Calculated properties

TPSS gives AlScLu2O6 (No. 87) an electron effective mass of 0.50 m_e. GGA-PBE predicts that ordered Hg0.5Zn0.5S (No. 186) has a bulk modulus of 58 GPa. GGA-PBEsol predicts that Ba2OS (No. 166) (ε_biax = +2% in the (0001) plane) has an energy relative to the unstrained cell of 5.641 meV/atom and a mean in-plane stress, positive in tension of 1.825 GPa. DFT-LDA predicts that AlAs has a volume of 22 Å³/atom. In experiments on it, the volume is 22.67 Å³/atom (diffraction). WC predicts that CoFeB2 (No. 26) has a volume of 8 Å³/atom. PBE+D4 predicts that Ga2AlAs3 (Imm2) has a computed smallest direct gap of 0.961 eV. GGA-PBE gives a freestanding sheet of ordered Hf0.5Ti0.5SSe (+2.4% uniaxial strain along the shortest lattice vector, other dimensions fixed) a mean distance to the nearest neighbour of 2.517 Å, a height between the outermost atoms of 2.988 Å, a shortest distance from Se to its first shell of neighbours of 2.562 Å and a longest distance from Se to its first shell of neighbours of 2.702 Å. PET-OMAD-S (machine-learned potential) predicts that In2PSb (P-4m2) (remark: without LO-TO splitting) has a highest zone-center phonon of 281 cm-1. r2SCAN+D3(BJ) gives ordered GaSe0.75S0.25 (No. 156) an elastic constant C33 of 34.64 GPa and an elastic constant C44 of 8.90 GPa. r2SCAN+rVV10 gives Pt a density of states within about 0.2 eV of the Fermi level of 1.736 states/eV per atom, a mean Fermi velocity of 4.321 10⁵ m/s, a shear modulus (Hill average) of 56.62 GPa, a Young's modulus (Hill average) of 159.2 GPa, an elastic constant C11 of 344.6 GPa and an elastic constant C12 of 252.7 GPa. Measurements on it find a shear modulus of 64.2 GPa, a Young's modulus of 166 GPa (fcc), a C11 of 346.7 GPa (cubic, single crystal) and a C12 of 245.8 GPa (single crystal, 300 K, inelastic X-ray scattering). r²SCAN gives Ta4C3Si (No. 194) a lowest optical phonon at the zone centre (negative if imaginary) of 53.65 cm⁻¹. r²SCAN predicts that ordered Ge1.5Si1.5N4 (No. 9) (5 GPa) has a lattice constant a of 7.927 Å, a lattice constant b of 13.70 Å, a lattice constant c of 5.733 Å, a density of 4.418 g/cm³, a mean distance to the nearest neighbour of 1.739 Å and a shortest distance from Si to its first shell of neighbours of 1.703 Å. r²SCAN gives ordered GaP0.5As0.5 (No. 156) (4.5 GPa) a volume of 21 Å³/atom. GGA-PBEsol gives Cd3B2Ge3C2 (No. 187) (1.5 GPa) a density of states within about 0.2 eV of the Fermi level of 0.321 states/eV per atom. GGA-PBEsol gives ZrPbO3 (No. 38) (ε_biax = -1.6% in the (010) plane) a hole mass (harmonic mean over directions) of 0.536 m_e, an energy relative to the unstrained cell of 5.577 meV/atom and a mean in-plane stress, positive in tension of -3.664 GPa. r²SCAN gives rammelsbergite (NiAs2) (No. 58) (ε_biax = -1.6% in the (001) plane) a volume of 16 Å³/atom. Measurements on unstrained NiAs2 (Pnnm) find a volume of 16.29 Å³/atom (diffraction).